Simulation summary

[PBEsol] cubic perovskite CsCdF3 (Pm-3m): theoretical energy band gap = 3.17 eV
[TASK] GeSnO4 (Cmmm): m_h* (harmonic average over directions) = 1.296 m_e
[r2SCAN] Sb2O3 (P-3m1): ρ = 6.907 g/cm3, average nearest-neighbor distance = 2.241 Å, lattice constant a = 3.792 Å, c = 5.627 Å, mean Sb-site bond distance (CN = 4) = 2.271 Å; vs experimental value: Sb2O3 (valentinite, Pccn): density 5.76 g/cm³ (298 K)
[r2SCAN0] CuTaS3 (Pnma), -1% biaxial strain in the (001) plane (remark: doubtful: the step to a band edge, which was taken from another method's bands, may not hold here): theoretical smallest direct gap = 1.941 eV; vs experimental value: unstrained CuTaS3 (Pnma): band gap 1.24 eV (photoluminescence)
[LDA] Cr2S3 (R-3), +2.4% uniaxial strain along [0001]: volume per atom = 15.0 Å^3/atom
[PBE] V3NiC3 (Cmcm): ΔH_f = -0.07 eV atom⁻¹
[r2SCAN] ScTaO4 (Cmc21, no. 36): average electron effective mass = 1.97 m_e
[PBEsol] CdZn4S5 (R3m, no. 160), under uniaxial strain of +1% in the [0001] direction: lattice constant a = 3.831 Å, c = 48.06 Å, ρ = 4.357 g/cm3, average nearest-neighbor distance = 2.343 Å, shortest center-to-vertex distance in the Zn coordination polyhedron = 2.320 Å, distance from zinc to the furthest atom in its first coordination sphere = 2.344 Å
[r2SCAN+rVV10] AsVS2Se2 (P3m1, no. 156): theoretical energy band gap = 0.00 eV
[PBEsol] zinc-blende InP (F-43m, no. 216), ε_biax = +1.2% in the (001) plane: average electron effective mass = 0.04 m_e; vs experimental value: unstrained InP (zincblende, F-43m): electron mass 0.08 m_e (298 K)
[PBE] Cd2HgS3 (Imm2, no. 44): theoretical energy band gap = 0.47 eV
[PBE] SbMoN (P4/nmm, no. 129): DOS within ~0.2 eV of E_F = 0.326 states/eV per atom